Calculated properties

## PdNi3 [C2/m], (010) surface, 3.9 Å film
DFT-LDA results
total magnetic moment per atom: 0.66 μB per atom

## B2 SmRh
HSE06 hybrid DFT results
total magnetic moment per atom: 2.94 μB per atom

## B2 neptunium arsenide
MS-PBEl results
total magnetic moment per atom: 1.98 μB per atom

## CoCu2 [P2/m], (001) surface, 12.3 Å film
r2SCAN meta-GGA results
total magnetic moment per atom: 0.61 μB per atom

## CrNiP [Pnma]
r2SCAN meta-GGA results
remark: not the ground state
total magnetic moment per atom: 1.00 μB per atom
expt.: saturation moment per atom = 0.272 μB (polycrystal, 4.2 K, SQUID magnetometry)

## NpTe [Pm-3m], (110) surface, 13.1 Å film
DFT (PBEsol) results
total magnetic moment per atom: 2.42 μB per atom

## SrAgCrTe3 [P21/m], (010) surface plane, film thickness 6.3 Å
r2SCAN+rVV10 results
total magnetic moment per atom: 0.50 μB per atom

## Mn2Ga2Si, (0001)-oriented slab, roughly 10 angstroms thick, using the ordered phase's crystallographic axes
DFT (PBEsol) results
total magnetic moment per atom: 0.77 μB per atom

## Co3Ni [R-3m], (11-20) surface plane, film thickness 4.9 Å
HSE03 results
total magnetic moment per atom: 1.74 μB per atom

## molybdenum dioxide, (111)-oriented slab, ≈8-Å-thick layer
PBEsol+SOC results
remark: doubtful
total magnetic moment per atom: 0.42 μB per atom

## Fe6Co5Ni, (10-10)-oriented slab, t_film ≈ 10 Å, surface ∥ parent {211}_cubic, outermost Fe → Mo
BEEF-vdW results
remark: doubtful: the cells may differ in a second way, such as a distortion that only some of them made, so their differences needn't come from the stated change
total magnetic moment per atom: 1.50 μB per atom

## MnHfF6 [R-3], (10-10) surface plane, film thickness 6.7 Å
PBEsol+U results
total magnetic moment per atom: 0.62 μB per atom

## Mn3Cu4Ge2, (10-10)-oriented slab, around 12 Å in thickness, indices relative to the ordered structure's axes, outermost Cu exchanged for Ni
HSE06 hybrid DFT results
total magnetic moment per atom: 1.37 μB per atom

## CoIn [P6/mmm]
r2SCAN meta-GGA results
total magnetic moment per atom: 0.81 μB per atom

## BaTiNiAs2, (100) film, about 12 Å thick, with Ta for the outermost Ti
HSE06 hybrid DFT results
total magnetic moment per atom: 0.16 μB per atom

## CoPt4, (10-11) film, about 7 Å thick ({733} on the underlying cubic axes), with Pd for the outermost Pt
vdW-DF-cx results
total magnetic moment per atom: 0.53 μB per atom

## Co2Pd2Ni [R3m], (11-20) surface plane, film thickness 5.2 Å
DFT (PBEsol) results
total magnetic moment per atom: 1.01 μB per atom

## TiVO4 [P21/m], (010) surface plane, film thickness 9.2 Å
DFT (PBEsol) results
total magnetic moment per atom: 0.17 μB per atom

## TiCo2Al3 [P4/mmm], (110) surface, 4.0 Å film
PBEsol+SOC results
total magnetic moment per atom: 0.30 μB per atom

## copper iron tin sulfide [I-42m]
HSE03 results
remark: not the ground state
total magnetic moment per atom: 0.50 μB per atom

## SrCuNiF6 [C2], (100) surface plane, film thickness 5.4 Å
HLE16 results
total magnetic moment per atom: 0.33 μB per atom

## Ba2MoWO6 [Fm-3m]
HSE06 hybrid DFT results
total magnetic moment per atom: 0.20 μB per atom

## Ir4CoAl5 [P4/mmm], (110) surface plane, film thickness 8.4 Å
BEEF-vdW results
total magnetic moment per atom: 0.03 μB per atom

## CaCoMnGe2 [I-4m2]
GAM results
total magnetic moment per atom: 0.53 μB per atom